{"compound": "ordered In0.4Ga0.6N", "space_group": "R3m", "system": "+1% strain applied along the [11-20] axis", "method": "PBEsol", "volume [Å³/atom]": 13.0}
{"compound": "Ba4 Ni1 Pt1", "space_group": "C2/m", "method": "PBEsol", "volume [Å³/atom]": 41.2}
{"compound": "ordered AlAs0.875Sb0.125", "space_group": "I-42m", "method": "MACE-MPA-0 (machine-learned potential)", "volume [Å³/atom]": 24.0}
{"compound": "hexagonal close-packed titanium", "experimental value": "volume = 17.66 Å³/atom (diffraction)", "method": "AM05", "volume [Å³/atom]": 16.9}
{"compound": "Co1 Fe2 Pt3", "space_group": "P2/m", "method": "EAM (force field)", "volume [Å³/atom]": 12.8}
{"compound": "Ba4AgAu2Bi", "space_group": "R-3m", "method": "PBEsol", "volume [Å³/atom]": 32.9}
{"compound": "Pb1 Sn3 Te4", "space_group": "Pm-3m", "system": "external pressure of 6 GPa", "method": "MS1", "volume [Å³/atom]": 28.8}
{"compound": "In1 Pd1 Sn1", "space_group": "R3m", "method": "PBEsol", "volume [Å³/atom]": 21.0}
{"compound": "C1 Ga2 Mn2 Sc2", "space_group": "C2/m", "system": "external pressure of 10 GPa", "method": "LDA", "volume [Å³/atom]": 13.0}
{"compound": "Ga1 Ir3 Mg2", "space_group": "R-3m", "method": "HSE06", "volume [Å³/atom]": 16.0}
{"compound": "At1 I7 Zn4", "space_group": "Cm", "method": "rVV10", "volume [Å³/atom]": 33.1}
{"compound": "ordered Cd0.8Hg0.2O", "space_group": "C2/m", "system": "+1.2% isotropic strain within the (001) plane", "method": "r2SCAN", "volume [Å³/atom]": 13.6}
{"compound": "C12H12N2Po2", "space_group": "P-1", "method": "rVV10", "volume [Å³/atom]": 11.6}
{"compound": "Cu1 N1 Np1 O1", "space_group": "P4/nmm", "method": "MACE-MPA-0 (machine-learned potential)", "volume [Å³/atom]": 12.2}
{"compound": "As2 In3 P1", "space_group": "Imm2", "method": "LDA", "volume [Å³/atom]": 26.9}
{"compound": "Li1 Na1 S4 V2", "space_group": "P-3m1", "method": "r2SCAN", "volume [Å³/atom]": 15.4}
{"compound": "NaSbO3", "space_group": "Cmcm", "system": "+2% uniaxial strain along [010]", "experimental value": "unstrained NaSbO3 (R-3): volume = 12.92 Å³/atom (diffraction)", "method": "PBEsol", "volume [Å³/atom]": 11.7}
{"compound": "ordered Si0.5Sn0.5", "space_group": "P-3m1", "system": "-2% strain applied along the [11-20] axis", "method": "GFN1-xTB (tight binding)", "volume [Å³/atom]": 27.2}
{"compound": "B2 PtTi", "space_group": "Pm-3m", "system": "external pressure of 16 GPa", "experimental value": "PtTi (Pm-3m) at ambient pressure: volume = 16.26 Å³/atom (diffraction)", "method": "PBEsol", "volume [Å³/atom]": 14.5}
{"compound": "Ir1 Ti5", "space_group": "C2/m", "method": "r2SCAN", "volume [Å³/atom]": 16.2}
{"compound": "ordered Sn0.5625Si0.4375", "space_group": "P3m1", "system": "external pressure of 2 GPa", "method": "PBEsol", "volume [Å³/atom]": 26.7}
{"compound": "B1 Ga1 Zr2", "space_group": "R-3m", "system": "+0.5% isotropic strain within the (11-20) plane", "method": "SevenNet-l3i5 (machine-learned potential)", "volume [Å³/atom]": 18.0}
{"compound": "Mn2B", "space_group": "I4/mcm", "system": "at 8 GPa", "experimental value": "Mn2B (I4/mcm) at ambient pressure: volume = 9.29 Å³/atom (diffraction)", "method": "r2SCAN", "volume [Å³/atom]": 8.4}
{"compound": "ordered Sn0.5Si0.5O2", "space_group": "P312", "system": "+3% isotropic strain within the (0001) plane", "method": "CHGNet 0.3.0 (machine-learned potential)", "volume [Å³/atom]": 20.7}